In7PAs6 (space group R3m), -2% uniaxial strain along [11-20] / PBEsol / V/N 28 A^3/atom
VNaCl₃ (space group P6₃/mmc) / HSE06 (remark: not the ground state) / V/N 25 A^3/atom
Cu₂LiSbS₄ (space group I-42m) / r2SCAN / V/N 20 A^3/atom
TlZnCsF₄ (space group I4mm), +1% uniaxial deformation along [001] / r2SCAN / V/N 18 A^3/atom
hexagonal tungsten carbide, (11-20)-plane biaxial strain: +3% / PET-MAD-S 1.6 (machine-learned potential) / V/N 11 A^3/atom; vs measured: unstrained WC (P-6m2): volume = 10.38 Å³/atom (300 K, diffraction)
ZrHfGe (space group P4/nmm) / HSE06 / V/N 20 A^3/atom
PbSnHfBa₃O₉ (space group P3m1) / PBEsol / V/N 15 A^3/atom
Au₂TaTi₅ (space group P-4m2) / PBEsol / V/N 16 A^3/atom